Compound	Symmetry	expt.	Method	Volume [Å³ per atom]
hexagonal SrCo2Al9	P6/mmm	-	r²SCAN	17
Cr2NbO5F	P1	-	r2SCAN+rVV10	10
rhombohedral TmPt3Ag2	R3m	-	r²SCAN	18
trigonal SrCa2P2	P-3m1	-	r2SCANh	29
Ag3FeSc3RhO9	Pmm2	-	r2SCAN+U	13
α-manganese sulfate	-	volume 12.09 Å³/atom (diffraction)	r2SCAN+U	12
YPdZn2	Cmcm	-	r²SCAN	18
tetragonal PdPb7	I4/m	-	r²SCAN	29